With PBE, we obtain for rhombohedral LaAlO3 [R-3c] (+0.8% biaxial strain in the (0001) plane) (remark: doubtful) a direction-averaged hole mass m$_h$ (harmonic mean) of 1.112 m0.
As measured, unstrained InS (orthorhombic, Pnnm) has a band gap of 1.9 eV. With HSE06@PBE, we obtain for InS [I4/mcm] (+0.75% uniaxial strain along [001]) a computed E$_g$ of 0.81 eV.
When AlAs (F-43m) is measured, the volume is 22.67 Å³/atom (diffraction). With r2SCAN, we obtain for rock-salt aluminum arsenide [Fm$\bar{3}$m, #225] a V/N of 18.2 Å³/atom.
With SevenNet-l3i5 (machine-learned potential), we obtain for orthorhombic ordered Hf$_{0.2}$Ti$_{0.8}$N [Immm, #71] (at 4 GPa) a V/N of 9.9 Å³/atom.
Calculations on trigonal TaSSe [P3m1, #156] with LDA (remark: doubtful) yield a D(E) averaged from about 0.4 eV below to about 0.4 eV above E$_F$ of 0.638 states/eV per atom.
With PBE, we obtain for trigonal Fe$_3$Co$_4$Ni$_2$Si$_3$ [P$\bar{3}$m1, #164] (under biaxial strain of -2% in the (0001) plane) an ε$_⊥$ (normal to the (0001) plane) of 1.936 %.
With LDA, we obtain for rhombohedral ordered Mg$_{0.2}$Zn$_{0.8}$S$_{0.8}$Se$_{0.2}$ [R3m, #160] (under uniaxial strain of +0.75% in the [1$\bar{1}$00] direction) a V/N of 19.9 Å³/atom.
Calculations on tetragonal VNbO$_4$ [P$\bar{4}$m2, #115] with LDA yield a net magnetization of 0.33 Bohr magnetons per atom.